Compound, Symmetry, System, Method, Remark, Result, experiment
Ga2BP3, "P3m1, no. 156", -2.25% (0001) biaxial strain, HSE, -, theoretical minimum vertical band gap 1.923 eV, -
InGa3P2Sb2, "P3m1, no. 156", using the InAl3P2Sb2 cell parameters, r²SCAN, -, lowest optical-branch frequency at the BZ center (negative for an imaginary mode) 40.45 cm-1, -
scandium sodium telluride (ScNaTe2), "P-421m, no. 113", using the ScAgTe2 cell parameters, GGA-PBEsol, -, lowest optical-branch frequency at the BZ center (negative for an imaginary mode) -71.03 cm-1, -
MgCd2ZnSe4, R3m, -, GGA-PBEsol, -, incompressibility 53 GPa, -
TaPt intermetallic, "Pmma, no. 51", -, r²SCAN, -, E_f -0.66 eV per atom, -
Al2Ir, Pmmm, -, BEEF-vdW, -, theoretical band gap 0.00 eV, -
ZnWN2, P63/mmc, -, GAM, doubtful: the gap is so narrow that the bands may be crossed or inverted, theoretical band gap 0.13 eV, -
tin magnesium selenide (SnMgSe2), "P63mc, no. 186", -, rVV10, -, cell volume per atom 29.3 Å³ per atom, -
B19 WIr, Pmma, -1.5% biaxial strain in the (010) plane, r²SCAN, -, D(E) averaged from about 0.2 eV below to about 0.2 eV above EF 0.573 states/eV per atom; ⟨vF⟩ 6.115 10⁵ m/s; E(ε) − E(0) 16.58 meV/atom; mean biaxial stress (tension positive) -12.34 GPa, -
CaF2-type nickel disilicide, -, "(110) plane strained biaxially by +2.25%, remaining dimensions unchanged", GGA-PBEsol, -, D(E) averaged from about 0.2 eV below to about 0.2 eV above EF 0.311 states/eV per atom; ⟨vF⟩ 6.751 10⁵ m/s; E(ε) − E(0) 13.54 meV/atom; mean biaxial stress (tension positive) 7.091 GPa, -
GaAlAsSb, "P3m1, no. 156", -, PET-OMat-S (machine-learned potential), without LO-TO splitting, highest-frequency Γ mode without LO–TO splitting 313 cm-1, -
MgRhCuGa intermetallic, "Pmmm, no. 47", -, r²SCAN, -, E_f -0.40 eV per atom, -
magnesium platinum palladium antimonide (MgPt4PdSb), "P4/mmm, no. 123", -, HSE12+SOC, -, cell volume per atom 16.7 Å³ per atom, -
Mg3Hf2, R-3m, -, SevenNet-l3i5 (machine-learned potential), -, G_VRH 17.20 GPa; Hill Young's modulus EH 45.95 GPa; C11 70.29 GPa; C12 39.18 GPa; C13 25.37 GPa; C33 100.6 GPa, -
Cu7Ag intermetallic, "Fm-3m, no. 225", -, HSE, -, E_f 0.05 eV per atom, -
scandium yttrium nitride (ScYN2), "Pmmn, no. 59", -, HSE12, -, theoretical minimum vertical band gap 1.330 eV, -
calcium manganese oxide (CaMn3O6), "R3, no. 146", -, PET-OMat-S (machine-learned potential), -, cell volume per atom 11.4 Å³ per atom, CaMn3O6 (P21/c): volume 10.85 Å³/atom (diffraction)
AgCuIn2Se2S2, "P1, no. 1", -, r2SCAN+rVV10+SOC, -, hole eff. mass (directional harmonic avg.) 0.232 m0; formation energy referenced to the I-4 phases of AgCuIn2Se4 and AgCuIn2S4 1.063 meV/atom, -
In3GaPAs3, P3m1, -, HSE, -, theoretical minimum vertical band gap 0.516 eV, -
NaAlSnS4, I-4, -, GGA-PBEsol, -, E_f -0.85 eV per atom, -
ordered Hg0.75Zn0.25Se, "R3m, no. 160", -1% (11-20) biaxial strain, r2SCAN+D4, -, cell volume per atom 27.2 Å³ per atom, -
calcium tin arsenide (Ca4Sn3As5), "Cm, no. 8", -, BEEF-vdW, -, D(E) averaged from about 0.4 eV below to about 0.4 eV above EF 0.369 states/eV per atom, -
barium silver gold fluoride (BaAgAuF6), "C2, no. 5", -, SevenNet-0 (machine-learned potential), -, cell volume per atom 18.4 Å³ per atom, -
strontium lead sulfide (SrPb3S4), "R-3m, no. 166", +1% [1-100] uniaxial strain, r²SCAN, without LO-TO splitting, highest-frequency Γ mode without LO–TO splitting 248 cm-1, -